First-principles data

Task: estimate the DFT-PBEsol result for monoclinic Cu$_{2}$HgSeSiTe$_{3}$ (space group Cm).
Answer: density of states within about 0.2 eV of the Fermi level 0.033 states/eV per atom

Q: What does DFT-HSE06 give for orthorhombic NiRuW$_{2}$ (space group Pmm2) (+2% uniaxial strain along [001], other dimensions held) (remark: doubtful: the average over energy may be far from the value at the Fermi level itself, and can even change the other way)?
A: The density of states within about 0.2 eV of the Fermi level is 0.658 states/eV per atom.

Task: estimate the BEEF-vdW result for monoclinic Ba$_{2}$ClN$_{2}$ (space group C2/c).
Answer: density of states within about 0.2 eV of the Fermi level 0.502 states/eV per atom

Task: estimate the r2SCAN+SOC result for orthorhombic C$_{4}$VZr$_{3}$ (space group Cmmm) (on the lattice of Zr3TaC4).
Answer: density of states within about 0.2 eV of the Fermi level 0.349 states/eV per atom

Task: estimate the DFT-HSE06 result for tetragonal CuIr (space group P4/nmm) (remark: doubtful: the k-mesh, or the interpolation on it, may be too coarse).
Answer: density of states within about 0.2 eV of the Fermi level 0.396 states/eV per atom and mean Fermi velocity 5.207 10⁵ m/s

Q: What does PBEsol+SOC give for FeBi2 (space group I4/mcm)?
A: The density of states within about 0.2 eV of the Fermi level is 0.940 states/eV per atom, the largest spin moment on one atom is 2.461 μB and the largest orbital moment on one atom, in size is 0.213 μB.

Q: What does DFT-HSE06 give for hexagonal Cu$_{2}$LaSn$_{3}$ (space group P6/mmm) (remark: doubtful)?
A: The density of states within about 0.2 eV of the Fermi level is 0.380 states/eV per atom.

Q: What does DFT-r2SCAN give for WAu5 (space group R32) (remark: doubtful: the cells may be in different spin or electronic states, so their differences needn't come from the stated change)?
A: The density of states within about 0.2 eV of the Fermi level is 0.810 states/eV per atom, the Drude plasma energy (mean over directions) is 3.044 eV, the Drude plasma energy (in the basal plane) is 2.869 eV, the Drude plasma energy (along c) is 3.368 eV, the resistivity times mean free path, ρλ (mean over directions) is 15.12 10⁻¹⁶ Ω m² and the resistivity times mean free path, ρλ (in the basal plane) is 18.48 10⁻¹⁶ Ω m².

Task: estimate the rSCAN result for HfNiRhIn (space group F-43m) (on the lattice of HfRuRhIn).
Answer: density of states within about 0.2 eV of the Fermi level 0.649 states/eV per atom, mean Fermi velocity 4.403 10⁵ m/s and largest spin moment on one atom 0.000 μB

Task: estimate the r2SCAN+SOC result for LaAgSi (space group I41md).
Answer: density of states within about 0.2 eV of the Fermi level 0.651 states/eV per atom

Q: What does WC give for Sr2CoAuP2 (space group P-6m2)?
A: The density of states within about 0.2 eV of the Fermi level is 0.562 states/eV per atom.

Q: What does DFT-r2SCAN give for hexagonal AuO$_{2}$Pd (space group P6$_{3}$/mmc)?
A: The density of states within about 0.2 eV of the Fermi level is 0.644 states/eV per atom.

Task: estimate the DFT-r2SCAN result for CuAl (space group Pmmm) (on the lattice of PtAl).
Answer: density of states within about 0.2 eV of the Fermi level 0.346 states/eV per atom

Q: What does DFT-HSE06 give for monoclinic CaMg$_{2}$Pt$_{4}$Y$_{3}$ (space group C2)?
A: The density of states within about 0.2 eV of the Fermi level is 0.469 states/eV per atom.

Q: What does SCAN give for cubic CuMgTiZn (space group F$\bar{4}$3m)?
A: The density of states within about 0.2 eV of the Fermi level is 0.475 states/eV per atom and the mean Fermi velocity is 4.763 10⁵ m/s.

Q: What does DFT-r2SCAN give for cubic BRh$_{6}$Zr$_{2}$ (space group Fm$\bar{3}$m)?
A: The density of states within about 0.2 eV of the Fermi level is 0.638 states/eV per atom.

Task: estimate the DFT-HSE06 result for Nb3Se2Te4 (space group P3m1).
Answer: density of states within about 0.2 eV of the Fermi level 0.819 states/eV per atom

Q: What does DFT (LDA) give for InCuSb (space group F-43m) (on the lattice of AgCuSb) (remark: doubtful)?
A: The density of states within about 0.2 eV of the Fermi level is 0.378 states/eV per atom and the mean Fermi velocity is 10.32 10⁵ m/s.

Q: What does DFT-r2SCAN give for orthorhombic CGeSn$_{2}$ (space group Fmm2)?
A: The density of states within about 0.2 eV of the Fermi level is 0.282 states/eV per atom and the mean Fermi velocity is 8.180 10⁵ m/s.

Task: estimate the rVV10 result for Ti2Ru6B (space group Fm-3m).
Answer: density of states within about 0.2 eV of the Fermi level 1.260 states/eV per atom

Task: estimate the r2SCAN+rVV10 result for trigonal Mo$_{2}$NbSe$_{2}$Te$_{4}$ (space group P3m1).
Answer: density of states within about 0.2 eV of the Fermi level 0.495 states/eV per atom

Q: What does HISS give for tetragonal Au$_{2}$CaMg (space group P4/mmm) (+1.2% shear strain between [100] and [001])?
A: The density of states within about 0.2 eV of the Fermi level is 0.334 states/eV per atom, the mean Fermi velocity is 9.289 10⁵ m/s, the energy relative to the unstrained cell is 0.247 meV/atom and the shear stress is 0.308 GPa.

Experimentally, LaMn2Si2 (I4/mmm) has an ordered moment of 2.4 μB (for Mn, roughly, the total moment in a canted structure, at 2 K, by neutron diffraction).
Task: estimate the DFT-HSE06 result for tetragonal LaMn$_{2}$Si$_{2}$ (space group I4/mmm).
Answer: density of states within about 0.2 eV of the Fermi level 0.254 states/eV per atom, spin polarisation near the Fermi level -35.21 % and largest spin moment on one atom 4.221 μB

Q: What does DFT-PBEsol give for rhombohedral GaLa$_{4}$Mg$_{3}$ (space group R$\bar{3}$m) (+1.5% uniaxial strain along [1-100])?
A: The density of states within about 0.2 eV of the Fermi level is 1.019 states/eV per atom, the energy relative to the unstrained cell is 1.197 meV/atom and the uniaxial stress, positive in tension is 0.846 GPa.